Computed values

According to r²SCAN, BaVZnF6 (space group #149) has a magnetic moment of 0.33 μB per atom.

According to PBEsol+U, DyRh2PtB (space group #123) has a magnetic moment of 1.00 μB per atom.

According to HSE06, Fe2NiSi (space group #44) has a magnetic moment of 1.50 μB per atom. In the lab, Fe2NiSi (inverse Heusler, Hg2CuTi type, F-43m) shows a saturation moment per atom of 1.025 μB (SQUID magnetometry).

At the PBEsol level, CrCu5 (space group #65) (on the lattice of CrRh5) shows a magnetic moment of 0.66 μB per atom.

According to rSCAN, ZrWFe2 (space group #123) has a magnetic moment of 0.57 μB per atom.

At the PBEsol level, VPbO2 (space group #166) (-2% uniaxial strain along [11-20]) shows a magnetic moment of 0.44 μB per atom.

At the MN15-L level, MoCu3 (space group Pm-3m) (on the lattice of MoZn3) shows a magnetic moment of 0.98 μB per atom.

At the OFR2 level, IrNi2MgB (space group #123) (on the lattice of IrNi2InB) shows a magnetic moment of 0.00 μB per atom.